Computed values

rock-salt plutonium monobismuthide, (110) facet, 8.9 Å thin film / BEEF-vdW (remark: not the ground state) / vacuum work function: 4.1 eV
TlCaI3 (P21/m) / HSE / theoretical smallest valence-to-conduction band gap at the same k-point: 4.141 eV / directionally averaged hole effective mass (harmonic mean): 0.675 m₀
TaTl3S3Se (R3m), neutral S vacancy (V_S), vs. pure elements, 32 atoms/cell / r²SCAN / formation energy: 4.3 eV
AgPd2Hf (P4/mmm) / r²SCAN / mean atomic volume: 17 A^3/atom
Al2PSb (R3m), neutral Al-on-Sb antisite (site 1 of 2), 72-atom cell / r²SCAN (remark: doubtful) / total spin moment ms of the cell: 0.500 μB / highest spin magnetic moment among all atomic sites: 0.078 μB
FeRuTaSc (F-43m) / DFT-LDA (remark: doubtful) / mean Fermi speed: 2.816 10⁵ m/s
NiPt3Co3 (R3m), (11-20) facet, 4.0 Å thin film / r²SCAN / density of electronic states g(E) within roughly 0.2 eV on either side of the Fermi level: 0.798 states/eV per atom / degree of spin polarisation around EF: -60.96 % / highest spin magnetic moment among all atomic sites: 2.220 μB
Ca5Ge3O11 (P-1), Sn substituting for Ge (Sn_Ge) (site 2 of 3), site fraction 1/6 / SG4 / theoretical largest energy gap near the Fermi level: 3.045 eV / theoretical energy gap between occupied and unoccupied states: 3.045 eV
double perovskite RuLa2LiO6 / HSE (remark: not the ground state) / theoretical largest energy gap near the Fermi level: 2.273 eV / theoretical energy gap between occupied and unoccupied states: 2.273 eV / highest spin magnetic moment among all atomic sites: 1.833 μB; vs experimental value: ordered moment 2.2 μB (powder, for Ru, neutron diffraction)
AlWTi2 (P4/mmm), neutral Al vacancy (V_Al), periodic cell with 32 atoms / r²SCAN / average outward breathing displacement of the defect's nearest neighbours: -0.024 Å / max. displacement of host atoms: 0.086 Å
Ga2GeBi (I-42d) / SevenNet-l3i5 (machine-learned potential) / elastic stiffness constant C44: 20.36 GPa / VRH Poisson's ratio: 0.367
LiCdBO3 (P-1) / HSE / ΔHf: -2.0 eV/atom
Ag3Pt (I4/mmm), (100) facet, 4.0 Å thin film / HSE12s+SOC / density of electronic states g(E) within roughly 0.2 eV on either side of the Fermi level: 0.371 states/eV per atom
Ti5RhCo4 (P4/mmm), (110) surface, 8.3 Å film / GGA-PBEsol (remark: doubtful) / magnetic moment: 0.0 Bohr magnetons per atom
YLa5C3Se3 (Cm) / r2SCAN+SOC (remark: doubtful) / directionally averaged hole effective mass (harmonic mean): 0.936 m₀
YSeF (P-6m2), Sr substituting for Y, 1 in 8 / HSE / theoretical largest energy gap near the Fermi level: 2.422 eV / theoretical energy gap between occupied and unoccupied states: 0.000 eV